PdAuIn$_4$ intermetallic (P4/mmm, #123) by hybrid DFT (HSE06) => N(E) within ~0.2 eV of E$_F$ 0.296 states/eV per atom
copper niobium oxide CuNb$_2$O$_6$ (P$\bar{1}$, #2) by hybrid DFT (HSE06) (remark: not the ground state) => unit-cell edge length a 3.844 Å, lattice parameter b 5.149 Å, cell parameter along the c axis 6.495 Å, density 5.105 g cm⁻³, average nearest-neighbor distance ⟨d$_{NN}$⟩ 1.857 Å, minimum distance between any two atoms 1.778 Å; vs measured: CuNb2O6 (phase not stated): density 5.6 g/cm³
lanthanum titanium oxide La$_4$Ti$_3$O$_{12}$ (R$\bar{3}$, #148), $\mathrm{Cd_{La}}$ defect (6-fold site), 1 of 8 replaced by hybrid DFT (HSE06) => calculated largest eigenvalue gap in the neighborhood of the Fermi level 4.381 eV, calculated energy of the lowest unoccupied state relative to the highest occupied state 0.000 eV, net spin magnetisation per cell 1 μ_B, largest on-site spin moment 0.089 μ_B; vs measured: undoped La4Ti3O12 (R-3): band gap 3.95 eV (powder, diffuse reflectance onset)
magnesium nickel arsenide MgNi$_4$As$_2$ (P4$_2$/mnm, #136), (001) slab, film 5.5 angstroms in thickness by hybrid DFT (HSE06) (remark: doubtful: it includes the strain energy of another functional's geometry) => E$_{surf}$ 1.5 J m⁻²